When Ba₂SrTi₃O₉ (No. 25) is calculated with RPBE, the calculated band gap is 1.88 eV.

We ran PBE+D3 on Al₄P₂AsSb (No. 8) and found that its calculated band gap is 0.81 eV.

We ran revPBE+D3(BJ) on Ga2Al3As5 (I-4m2) (-1.6% biaxial strain in the (001) plane) and found that its calculated band gap is 1.40 eV.

We ran HSE06@PBE on Sr₂ZnN₂ (No. 139) (under biaxial strain of +2% in the (001) plane, other dimensions fixed) and found that its calculated band gap is 1.75 eV.

We ran DFT-LDA on WMo2AlN4 (Cm) (+2.25% biaxial strain in the (001) plane) and found that its calculated band gap is 0.00 eV.

We ran rVV10 on tetragonal PbO and found that its calculated band gap is 1.53 eV. When it is measured, the band gap is 1.9 eV (tetragonal alpha-PbO, optical measurement).

We ran DFT (PBEsol) on InGa₃As₂Sb₂ (No. 156) and found that its calculated band gap is 0.00 eV.

When Cs2GeCl6 (Fm-3m) (-2.25% biaxial strain in the (001) plane) is calculated with PBE0@PBE, the calculated band gap is 4.13 eV.

We ran DFT (PBEsol) on Pt₂NiCuAl₅ (No. 156) (ε_[0001] = +0.75%, uniaxial) and found that its calculated band gap is 0.00 eV.

When a two-dimensional crystal of VSe₂ (uniaxially strained by +3% along a shortest lattice vector, transverse dimensions unchanged) is calculated with DFT (PBE), the calculated band gap is 0.00 eV.

We ran GW (G₀W₀@PBE) on rock-salt BaTe (ε_[111] = -3%, uniaxial) and found that its calculated band gap is 2.42 eV.

We ran HSE06@PBE on Cd2Zn2S3Se (P3m1) (+0.5% uniaxial strain along [0001]) and found that its calculated band gap is 2.16 eV.

We ran PBE0 on Mg₂ZnO₃ (No. 164) (uniaxial ε_[0001] = -3.6%, ε⊥ = 0) and found that its calculated band gap is 5.75 eV.

We ran DFT (PBE) on SnGeTe2 (Pm) (+3% biaxial strain in the (001) plane) and found that its calculated band gap is 0.21 eV.

When Pt₂Si (No. 139) ((001) plane strained biaxially by +1%) is calculated with PBEsol+SOC, the calculated band gap is 0.00 eV.

We ran GW (G₀W₀@PBEsol) on WMoTe₄ (No. 187) (pressurized to 1 GPa) and found that its calculated band gap is 0.92 eV.

When spinel Zr₃N₄ is calculated with HSE06@PBE, the calculated band gap is 1.80 eV. Measurements on Zr3N4 (phase not stated) find a band gap of 2.2 eV (approximate value).

We ran HSE06 hybrid DFT on CuZnO2 (R-3m) (at 12 GPa) and found that its calculated band gap is 0.00 eV.

We ran GW (G₀W₀@PBE) on ZrTiO₄ (No. 115) (pressurized to 3 GPa) and found that its calculated band gap is 3.86 eV. As measured, ZrTiO4 (alloy, Pbcn) at ambient pressure has a band gap of 3.65 eV (diffuse reflectance at room temperature).

When rutile GeO₂ (No. 136) is calculated with GW (G₀W₀@PBE), the calculated band gap is 3.50 eV. Experimentally, it has a band gap of 4.68 eV (rutile).

When Ca₂NH (No. 164) (uniaxial ε_[0001] = -3%, ε⊥ = 0) is calculated with GW (G₀W₀@PBE), the calculated band gap is 2.29 eV.

When 1T-HfSe₂ (pressurized to 1 GPa) is calculated with GW (G₀W₀@PBE), the calculated band gap is 1.05 eV. As measured, HfSe2 (P-3m1) at ambient pressure has a band gap of 1.1 eV.

When alpha-SnO (No. 129) (uniaxial ε_[001] = +2.4%, ε⊥ = 0) is calculated with LDA (VWN), the calculated band gap is 0.15 eV. Experiment gives unstrained SnO (P4/nmm) a band gap of 0.7 eV.

When In₆P₅As (No. 8) is calculated with r2SCAN+D3(BJ), the calculated band gap is 0.82 eV.

We ran PBE0@PBE on Ga₄TeSe₂S (No. 156) (ε_[112̄0] = +1%, uniaxial) and found that its calculated band gap is 1.63 eV.

We ran DFT (PBE) on TiWCo4 (F-43m) (-3% uniaxial strain along [110]) and found that its calculated band gap is 0.00 eV.

When Pb₅Se₂Te₃ (No. 12) ((001) plane strained biaxially by +0.5%) is calculated with DFT (PBEsol), the calculated band gap is 0.37 eV.

When Ti2N2O (Cmc21) (-4.5% uniaxial strain along [100], other dimensions held) is calculated with GW (G₀W₀@PBE), the calculated band gap is 3.54 eV.

We ran rSCAN on chalcopyrite CuAlS₂ and found that its calculated band gap is 2.11 eV. When it is measured, the band gap is 3.6 eV (direct).

We ran LDA (VWN) on rutile TiO₂ (uniaxial ε_[100] = +2%, ε⊥ = 0) and found that its calculated band gap is 1.82 eV. Experimentally, unstrained TiO2 (rutile, P42/mnm) has a band gap of 3.0 eV (direct).

When Hf₂SnSiO₈ (No. 119) is calculated with DFT (PBE), the calculated band gap is 3.36 eV.

We ran HSE06 hybrid DFT on Sn₃SiO₈ (No. 65) and found that its calculated band gap is 3.09 eV.